CsY$_{2}$TlSe$_{4}$ (space group P$\bar{6}$m2) by HSE06+BSE → refractive index at 589 nm including excitonic effects 2.815
Ag$_{5}$Sn (space group R32) by PET-OMAD-S (machine-learned potential) → lowest Γ-point phonon frequency excluding acoustic modes (imaginary reported as negative) 61.52 cm⁻¹
cubic hafnium oxide (space group Fm$\bar{3}$m) by r2SCANh → computed VBM–CBM gap 5.17 eV [lab value: HfO2 (phase not stated): band gap = 5.8 eV]
Ba5V4O15 (space group P-3m1) by GGA-PBEsol → single-crystal elastic constant C13 55.53 GPa, single-crystal elastic constant C33 190.4 GPa, single-crystal elastic constant C44 34.14 GPa, Poisson's ratio (Hill) 0.342, longitudinal sound velocity v$_{l}$ (polycrystalline) 5.203 km s⁻¹, isotropic aggregate V$_{S}$ 2.551 km s⁻¹
ordered Ta$_{1.5}$Nb$_{0.5}$Co (space group Fmm2) by r²SCAN → lowest Γ-point phonon frequency excluding acoustic modes (imaginary reported as negative) 96.90 cm⁻¹
InAl$_{6}$Sb$_{3}$As$_{4}$ (space group C2/m), P = 2 GPa by r²SCAN → average volume per atom 20.6 Å³/atom
Hf2ZrTiN4 (space group P-6m2) by r²SCAN → a-axis lattice constant 3.108 Å, lattice parameter c 10.74 Å, mass density 10.21 g/cm³, mean nearest-neighbor separation 2.231 Å
YAu$_{2}$Al$_{2}$ (space group I4/mmm) by optB88-vdW → N(E) within ~0.2 eV of E$_{F}$ 0.518 states/eV per atom
D0a TiCu$_{3}$, -2% axial strain in the [010] direction by GGA-PBEsol → average volume per atom 12.3 Å³/atom
AlSb (aluminum antimonide) (space group F$\bar{4}$3m) by PET-OMat-S (machine-learned potential) → enthalpy of formation -0.15 eV/atom [lab value: formation enthalpy = -50.2 kJ/mol]
Na2Pd3O4 (space group Immm), -2% uniaxial strain along [001] by HSE → computed VBM–CBM gap 1.98 eV
ordered HgS$_{0.125}$Se$_{0.875}$ (space group P3m1), lattice parameters set to Cd$_{8}$SSe$_{7}$ values by HSE → computed VBM–CBM gap 0.00 eV
Ti5MoCo4 (space group P4/mmm), +1.5% biaxial strain in the (110) plane by MACE-MPA-0 (machine-learned potential) (remark: without LO-TO splitting) → top zone-centre optical mode 305 cm⁻¹
Cs$_{2}$PtF$_{2}$Br$_{2}$ (space group Pmm2) by HSE → average volume per atom 33.0 Å³/atom
BaRu$_{2}$Sn (space group R$\bar{3}$m) by HSE → lowest Γ-point phonon frequency excluding acoustic modes (imaginary reported as negative) 37.68 cm⁻¹
TaRu2 (space group P63/mmc) by PET-OMat-S (machine-learned potential) → bulk elastic modulus 255 GPa
CuSiO$_{3}$ (copper metasilicate) (space group Pmma) by vdW-DF-C09 (remark: not the ground state) → total magnetic moment per atom 0.00 μ_B/atom
SrHfF$_{6}$ (space group Fm$\bar{3}$m) by r²SCAN → lowest Γ-point phonon frequency excluding acoustic modes (imaginary reported as negative) 20.80 cm⁻¹, average electronic part of the relative permittivity 1.819, isotropically averaged refractive index n(λ → ∞) 1.349, extraordinary minus ordinary refractive index 0.000
Al2Se2Te (space group I41md) by r²SCAN (remark: without LO-TO splitting) → top zone-centre optical mode 432 cm⁻¹
CdCu$_{2}$SiS$_{4}$ (space group Pmn2$_{1}$), lattice parameters set to MnCu$_{2}$SiS$_{4}$ values by GGA-PBEsol (remark: without LO-TO splitting) → top zone-centre optical mode 542 cm⁻¹
Ta$_{4}$C$_{3}$Si (space group Pmm2) by HISS+SOC → N(E) within ~0.2 eV of E$_{F}$ 0.168 states/eV per atom
BaO (barium oxide) (space group P4$_{2}$/mnm) by r²SCAN → lowest Γ-point phonon frequency excluding acoustic modes (imaginary reported as negative) 28.50 cm⁻¹
MgHgZn2S4 (space group I-42m) by GGA-PBEsol → m$_{e}$* 0.17 m₀
SrLaCu$_{2}$As$_{2}$ (space group P$\bar{3}$m1), lattice parameters set to SrLaPt$_{2}$As$_{2}$ values by r²SCAN → electrical resistivity at 300 K 97.8 μΩ·cm
YNbO$_{4}$ (yttrium niobate) (space group P2$_{1}$/c) by SevenNet-0 (machine-learned potential) → average volume per atom 13.6 Å³/atom [lab value: YNbO4 (C2/c): volume = 12.22 Å³/atom (diffraction)]
PbRhF$_{6}$ (space group R$\bar{3}$) by GGA-PBEsol → average volume per atom 15.7 Å³/atom
ReK2RbO4 (space group I-4), (001) plane strained biaxially by +0.8% by LC-ωPBE → computed minimum vertical band gap 9.261 eV, energy relative to the unstrained structure 0.526 meV per atom, mean in-plane normal stress in the tension-positive convention 0.538 GPa
Nb$_{4}$Ir (space group I4/m) by GGA-PBEsol → lowest Γ-point phonon frequency excluding acoustic modes (imaginary reported as negative) 118.0 cm⁻¹
NaK$_{2}$TlBr$_{4}$ (space group Cmmm) by MACE-MPA-0 (machine-learned potential) → bulk elastic modulus 16 GPa
Y$_{2}$AuPd (space group Fm$\bar{3}$m), lattice parameters set to Y$_{2}$RhPd values by optB88-vdW → N(E) within ~0.2 eV of E$_{F}$ 0.705 states/eV per atom, Fermi-surface average of v$_{F}$ 5.207 10⁵ m/s
SrLa$_{2}$Al$_{2}$ (space group Cmmm) by HSE → N(E) within ~0.2 eV of E$_{F}$ 0.904 states/eV per atom
ordered BeGeP$_{1.5}$Sb$_{0.5}$ (space group C2) by SCAN+rVV10 → average volume per atom 19.0 Å³/atom